B3Cr2W (space group Amm2) (biaxially strained by +2% in the (001) plane) was studied in PET-OMat-S (machine-learned potential), where its volume equals 9.4 Å³ per atom.
ordered Ca0.5Ba0.5HfO3 (space group Amm2) was studied in r²SCAN, where its volume equals 13.9 Å³ per atom.
NbO6Sc2Sr (space group P4/mmm) (external pressure of 3 GPa) was studied in GGA-PBEsol, where its volume equals 12.1 Å³ per atom.
ordered TaS0.25Se1.75 (space group P3m1) was studied in PBE+D3(BJ), where its volume equals 20.8 Å³ per atom.
BaO6SnSrZr (space group F-43m) (biaxially strained by +1% in the (001) plane) was studied in PET-MAD-S 1.6 (machine-learned potential), where its volume equals 14.4 Å³ per atom.
MoSSe (space group P-6m2) was studied in PBE+D3(BJ), where its volume equals 18.4 Å³ per atom.
Within GGA-PBEsol, cubic double perovskite strontium chromium rhenium oxide (remark: doubtful) is found to have a volume of 11.5 Å³ per atom.
ordered In0.5Sc0.25Al0.25N (space group Cm) (uniaxial [100] strain of +1%) was studied in AM05, where its volume equals 13.9 Å³ per atom.
Within GGA-PBE, CSiV2 (space group R-3m) is found to have a volume of 11.6 Å³ per atom.
Cl6Rb3Sc (space group Fm-3m) was studied in BLYP, where its volume equals 35.3 Å³ per atom. In the lab, Cl6Rb3Sc (Fm-3m) shows a volume of 30.52 Å³/atom (293 K, diffraction).
ordered ScTaAl1.5Ga0.5Si2 (space group C2) (biaxially strained by -2% in the (001) plane) was studied in PET-OMat-S (machine-learned potential), where its volume equals 16.0 Å³ per atom.
tetragonal lead titanium oxide (space group P4mm) (biaxially strained by +1.5% in the (100) plane) was studied in PBEsol+U, where its volume equals 12.7 Å³ per atom. In experiments on unstrained PbTiO3 (P4mm), the volume is 12.63 Å³/atom (diffraction).
In4P3As (space group R3m) (-1% biaxial strain in the (0001) plane) was studied in PET-OMAD-S (machine-learned potential), where its volume equals 25.7 Å³ per atom.
FeHfO6Sr2 (space group Fm-3m) was studied in GGA-PBEsol, where its volume equals 11.9 Å³ per atom.
B4N3P (space group P-6m2) was studied in PBE+D3(BJ), where its volume equals 10.6 Å³ per atom.
AsLi5O (space group F-43m) was studied in MACE-MPA-0 (machine-learned potential), where its volume equals 16.0 Å³ per atom.
Within DFT-LDA, Si4Ta3Zr (space group Pmm2) (remark: doubtful: it relaxed to a cell whose proportions differ from the given one's by over 8%) is found to have a volume of 15.7 Å³ per atom.
Within SevenNet-l3i5 (machine-learned potential), CoGeNiSi (space group P21) (biaxially strained by +0.8% in the (001) plane) is found to have a volume of 12.0 Å³ per atom.
Within WC, In2GaSb2Bi (space group Imm2) is found to have a volume of 33.5 Å³ per atom.
HfMn (space group P-6m2) was studied in GGA-PBE, where its volume equals 17.9 Å³ per atom.
Within rev-vdW-DF2, ordered Sn0.125Ge0.875Se0.625Te0.375 (space group Pm) (biaxially strained by +4.5% in the (001) plane) is found to have a volume of 27.5 Å³ per atom.
ordered Si0.5Ge2.5P4 (space group Pm) was studied in DFT-LDA, where its volume equals 22.0 Å³ per atom.
AlVZn2 (space group P4/mmm) (biaxially strained by -1% in the (100) plane) was studied in GGA-PBE, where its volume equals 13.9 Å³ per atom.
IScSe2Sn (space group I-4m2) was studied in DFT-LDA, where its volume equals 31.6 Å³ per atom.